DFT results

## Cr2WMoN4 (P-6m2)
PBEsol results
a: 2.793 Å
lattice constant c: 10.65 Å
ρ$_{calc}$: 10.15 g/cm^3
average nearest-neighbor distance: 2.071 Å
min. internuclear distance: 2.039 Å

## ZrTe$_{5}$ (Cmcm)
r2SCAN+rVV10 results
a: 4.025 Å
unit-cell edge length b: 14.79 Å
lattice constant c: 13.67 Å
measured: a = 3.98, b = 14.5, c = 13.72 Å (orthorhombic Cmcm, earlier experimental structure determination, on the paper's own axes)

## YbMnSb2 (P4/nmm), Cd substituting for Sb (8-fold site), 1 in 16
r2SCAN results
a: 4.311 Å
lattice constant c: 10.64 Å
average distance from the dopant site to its 8 nearest neighbors: 3.152 Å
relative change in volume per atom: -0.213 %

## Ta2WS5Se (Cm), P substituting for S (site 3 of 3), 1 in 20
r2SCAN+D3(BJ) results
a: 5.715 Å
unit-cell edge length b: 9.883 Å
lattice constant c: 6.421 Å
average distance from the dopant site to its 3 nearest neighbors: 2.447 Å
relative change in volume per atom: 0.027 %